At the DFT (PBEsol) level, cubic Ag (No. 225) shows a lattice constant a of 4.055 Å, a mass density of 10.74 g/cm3, a mean nearest-neighbour distance of 2.867 Å and a minimum distance between any two atoms of 2.867 Å. As measured, Ag (Fm-3m) has a = 4.078 Å (fcc, 293 K) and a density of 10.5 g/cm³ (pure).

At the DFT (PBEsol) level, phosphorus replacing selenium (P$_{Se}$) in a sheet of HfZr$_2$Se$_6$ (1 in 24) shows a lattice constant a of 6.423 Å, a separation of the outermost nuclei along the surface normal of 3.200 Å, an avg. dopant–NN distance (3 neighbors) of 2.517 Å and an areal strain based on area per atom of -1.128 %.

At the DFT (PBEsol) level, tetragonal Pb$_2$TiNbO$_6$ (No. 123) shows a lattice constant a of 3.982 Å and a unit-cell edge length c of 7.969 Å.

According to r2SCAN meta-GGA, a 2D form of Sn$_3$S$_2$Se$_4$ has a lattice constant a of 3.785 Å, a unit-cell edge length b of 19.62 Å, a mean nearest-neighbour distance of 2.646 Å, a separation of the outermost nuclei along the surface normal of 3.203 Å and a mean nearest-neighbour (NN) distance of sulfur for a coordination number of 3 of 2.591 Å.

At the DFT (PBEsol) level, Nb substituting for Ti in TiSi (Cmmm) (6.25% Nb) shows a lattice constant a of 3.594 Å, a unit-cell edge length b of 4.172 Å, a unit-cell edge length c of 3.789 Å, an avg. dopant–NN distance (12 neighbors) of 2.752 Å and a volume change per atom of 0.648 %.

At the DFT (PBE) level, C54 TiSi2 (Fddd) (under +1% of biaxial strain in the (001) plane) shows a lattice constant a of 4.854 Å, a unit-cell edge length b of 8.350 Å and a unit-cell edge length c of 8.543 Å. Experiment gives TiSi2 (Fddd) a = 4.8, b = 8.268, c = 8.552 Å (diffraction, on the paper's own axes).

At the DFT (PBEsol) level, Hg2Mg4Se3Te3 (P3m1) shows a lattice constant a of 4.427 Å and a unit-cell edge length c of 21.35 Å.

At the DFT (PBEsol) level, GeSi7 (Pmm2) shows a lattice constant a of 3.861 Å, a unit-cell edge length b of 7.721 Å and a unit-cell edge length c of 5.460 Å.

At the rev-vdW-DF2 level, bromine replacing tellurium (Br$_{Te}$) (site 1 of 3) in trigonal TiMoSeTe$_3$ (No. 156) (1 in 12) shows a lattice constant a of 3.528 Å, a unit-cell edge length c of 13.74 Å, an avg. dopant–NN distance (3 neighbors) of 2.636 Å and a volume change per atom of -0.213 %.

According to DFT (PBEsol), zinc replacing gallium (Zn$_{Ga}$) (site 1 of 4) in monoclinic InGa$_2$P$_3$ (No. 8) (8.33% Zn) has a lattice constant a of 14.61 Å, a unit-cell edge length b of 3.914 Å, a unit-cell edge length c of 9.447 Å, an avg. dopant–NN distance (4 neighbors) of 2.357 Å and a volume change per atom of -0.370 %.

According to r2SCAN meta-GGA, palladium replacing germanium (Pd$_{Ge}$) in orthorhombic TiGeO$_4$ (No. 65) (1 in 4) has a lattice constant a of 6.405 Å, a unit-cell edge length b of 6.438 Å, a unit-cell edge length c of 2.936 Å, an avg. dopant–NN distance (6 neighbors) of 1.983 Å and a volume change per atom of 1.615 %.

According to DFT-LDA, orthorhombic ZrTiN (No. 31) has a lattice constant a of 3.121 Å, a unit-cell edge length b of 5.121 Å, a unit-cell edge length c of 5.097 Å, a mass density of 6.241 g/cm3, a mean nearest-neighbour distance of 2.114 Å and a minimum distance between any two atoms of 2.062 Å.